Simulation summary

| crystal | symmetry | method | remark | result | measured |
|---|---|---|---|---|---|
| rock-salt TiC | - | PBEsol | - | N(E) within ~0.2 eV of EF 0.150 states/eV per atom; elastic stiffness constant C11 556.3 GPa; elastic stiffness constant C12 121.7 GPa; elastic stiffness constant C44 171.1 GPa | C11 = 500 GPa, C12 = 113 GPa (NaCl structure), C44 = 178 GPa (single crystal, 298 K) |
| CuIn2 | Fm-3m, no. 225 | PBEsol | - | N(E) within ~0.2 eV of EF 0.336 states/eV per atom; avg. Fermi velocity vF 12.72 10⁵ m/s | - |
| CrS2 | I-42d | LDA | - | N(E) within ~0.2 eV of EF 0.460 states/eV per atom; spin polarization around the Fermi energy 70.23 %; maximum local spin moment 2.195 μB; total energy relative to the octahedrally coordinated 1T polytype 315.4 meV per atom | - |
| Ge2BiGaTe5 | R3m | rev-vdW-DF2 | - | N(E) within ~0.2 eV of EF 0.316 states/eV per atom | - |
| IrCu5MoW | Amm2, no. 38 | WC | - | N(E) within ~0.2 eV of EF 0.638 states/eV per atom | - |
| GeBiInSe4 | I-4m2, no. 119 | PBE | doubtful | N(E) within ~0.2 eV of EF 0.126 states/eV per atom | - |
| Pb2SiC2 | R3m, no. 160 | LDA | doubtful | N(E) within ~0.2 eV of EF 0.302 states/eV per atom | - |
| CdSn3O4 | Amm2, no. 38 | PBE+D3(BJ) | - | N(E) within ~0.2 eV of EF 0.057 states/eV per atom | - |